tetragonal PtAu2Cu4 (space group I4/mmm, No. 139) | EAM (force field) (remark: doubtful: it relaxed to a cell whose proportions differ from the given one's by over 8%) | mean atomic volume: 14.9 Å3/atom
TiZrPbSe6 (space group R3) | r²SCAN (remark: doubtful: it includes the strain energy of another functional's geometry) | ΔE_f: -0.94 eV per atom
trigonal InMnGaF6 (space group P312, No. 149), (0001) in-plane biaxial strain of -1.5% | mTASK | magnetic moment per atom: 0.56 μB/atom
InAl6N7 (space group R3m) | r²SCAN | ΔE_f: -1.33 eV per atom
rhombohedral CuCrSe2 (space group R3m, No. 160), at a pressure of 10 GPa | r²SCAN+rVV10 | mean atomic volume: 17.1 Å3/atom [experiment: CuCrSe2 (R3m) at ambient pressure: volume = 18.89 Å³/atom (diffraction)]
rhombohedral C5N4 (space group R3c, No. 161) | r²SCAN+D3(BJ) (remark: without LO-TO splitting) | highest Γ-point phonon frequency: 2364 cm-1
trigonal Rh3P3I5F (space group P31m, No. 157) | PET-MAD-S 1.6+D3(BJ) (machine-learned potential) | mean atomic volume: 24.4 Å3/atom
cubic Ca3Cd (space group Pm-3m, No. 221) | r²SCAN (remark: without LO-TO splitting) | highest Γ-point phonon frequency: 210 cm-1
AgBC4P3N (space group R3m) | PBEsol+D3(BJ) (remark: doubtful: it includes the strain energy of another functional's geometry) | mixing energy relative to AgBC4N4 and AgBC4P4 in the P-43m structure: -25.59 meV atom⁻¹
TbRu2B2 (space group I4/mmm), -1.5% uniaxial strain along [110] | HSEsol | magnetic moment per atom: 1.23 μB/atom
hexagonal HfCuGe (space group P63/mmc, No. 194) | r²SCAN+SOC | ΔE_f: -0.47 eV per atom
tetragonal Hf3Si2 (space group P4/mbm, No. 127) | LDA | density of electronic states g(E) within roughly 0.2 eV on either side of the Fermi level: 0.731 states/eV per atom
rhombohedral Mg2In2O5 (space group R3m, No. 160), uniaxial strain ε = +1.5% along [0001] | HSE06 | computed E_gap: 2.91 eV
Ta5Co (space group P2/m) | r²SCAN+rVV10 | mean atomic volume: 16.7 Å3/atom
orthorhombic PtNiB2 (space group Pmn21, No. 31) | r²SCAN | λ_e-ph: 0.502 | average distance an electron travels between collisions at 300 K: 4.691 nm
monoclinic InAl2GaBAs5 (space group Cm, No. 8) | r²SCAN | ΔE_f: -0.33 eV per atom
NSe (space group C2/c) | HSE06+D3(BJ) | mean atomic volume: 17.3 Å3/atom
tetragonal Sc4Ti2MgZnN2 (space group I4/mmm, No. 139) | HSE06 (remark: doubtful: the cell and its end members may not have kept one structure) | mixing energy relative to Sc2TiZnN and Sc2TiMgN in the P4/mmm structure: 9.503 meV atom⁻¹
orthorhombic Mg3Hf2TiIr3Ga3 (space group Imm2, No. 44), +3.6% (001) biaxial strain, out-of-plane dimension fixed | HISS | computed E_g (direct): 1.523 eV
CuAu-ordered InCuS2 (space group P-4m2) | r²SCAN+D3(BJ) | mean atomic volume: 20.9 Å3/atom [experiment: InCuS2 (I-42d): volume = 21.22 Å³/atom (diffraction)]
HfTi2Au2NiAl3 (space group Amm2) | MACE-MPA-0 (machine-learned potential) | bulk modulus: 135 GPa
monoclinic Li2SrI4 (space group C2/m, No. 12) | r²SCAN | mean atomic volume: 39.6 Å3/atom
rhombohedral CrSbF6 (space group R-3, No. 148) | TM | mean atomic volume: 13.4 Å3/atom
monoclinic PbGe2Te3 (space group Cm, No. 8), (001) in-plane biaxial strain of -1% | r²SCAN | unit cell dimension a: 7.541 Å | b-axis lattice constant: 12.87 Å | lattice constant c: 4.554 Å | density ρ: 6.594 g/cm^3 | average nearest-neighbour interatomic distance: 2.857 Å | shortest bond length from Te to its first coordination sphere: 2.802 Å